First-principles data

nickel monoaluminide (Pmmn, orthorhombic) | PBEsol | compression modulus 166 GPa [measured: NiAl (Pm-3m): bulk modulus = 158 GPa]
Ag7Si (Fm-3m) | PBEsol | compression modulus 120 GPa
MoNi2 (Fd-3m, cubic) | EAM (force field) | compression modulus 157 GPa
HfZr5AuSn (Pmm2, orthorhombic) | PBEsol | compression modulus 122 GPa
Rb3AlGa2Bi3H3 (R3, rhombohedral) | PBEsol | compression modulus 23 GPa
GaBP2 (R3m, rhombohedral) | PET-MAD-S 1.6+D3(BJ) (machine-learned potential) | compression modulus 115 GPa
TiTaNbIr (F-43m, cubic) | SevenNet-0 (machine-learned potential) | compression modulus 238 GPa
CuAlI4 (I-4, tetragonal) | PBEsol | compression modulus 9 GPa
Nb7Ir (I4/mmm, tetragonal) | PET-OMat-S (machine-learned potential) | compression modulus 196 GPa
MgCd2Zn5Te8 (P3m1, trigonal) | PBEsol | compression modulus 45 GPa
KGaGeS4 (I-4, tetragonal) | PBEsol | compression modulus 23 GPa
InGa3Sb4 (P3m1) | PET-MAD-S 1.6 (machine-learned potential) | compression modulus 46 GPa
SrCaAg2 (Fm-3m, cubic) | PBEsol | compression modulus 37 GPa
Ti3CuAl2 (Pm, monoclinic) | PBEsol | compression modulus 119 GPa
TiNbRu3Ag (Amm2, orthorhombic) | PBEsol | compression modulus 234 GPa
Nb6IrSn (Pm-3) | PET-MAD-S 1.6 (machine-learned potential) | compression modulus 151 GPa
Cu2PbTe3 (Imm2, orthorhombic) | PBEsol | compression modulus 50 GPa
strontium aluminum niobate (I4/m, tetragonal) | r2SCAN (remark: doubtful) | compression modulus 185 GPa
Al3P2N (I-4m2) | LDA | compression modulus 111 GPa
ScGa4N5 (I-4m2, tetragonal) | PBEsol | compression modulus 177 GPa
NbNiSi2 (P4/nmm, tetragonal) | HSE06 | compression modulus 190 GPa
AcAgOTe (P4/nmm, tetragonal) | PBEsol | compression modulus 66 GPa
Hf2RuCu (Fm-3m, cubic) | PBEsol | compression modulus 174 GPa
RhNiP (F-43m) | WC | compression modulus 230 GPa
TiTa2Nb3 (P4/mmm, tetragonal) | HSE06 | compression modulus 171 GPa
SrPbNb2O8 (C2/m, monoclinic) | HSE12s | compression modulus 50 GPa
BaMg2Bi2 (I4/mmm, tetragonal) | PET-MAD-S 1.6 (machine-learned potential) | compression modulus 31 GPa
CsSnAlF6 (P1) | PBEsol | compression modulus 21 GPa
CaHfO3 (R-3) | PBEsol | compression modulus 141 GPa
Mg3HfZr2Ir3In3 (Imm2, orthorhombic) | MACE-MPA-0+D3(BJ) (machine-learned potential) | compression modulus 163 GPa
AgCuHgSiS4 (I-4) | PET-OMat-S (machine-learned potential) | compression modulus 63 GPa
InGaV2O8 (C2/m) | r2SCAN | compression modulus 100 GPa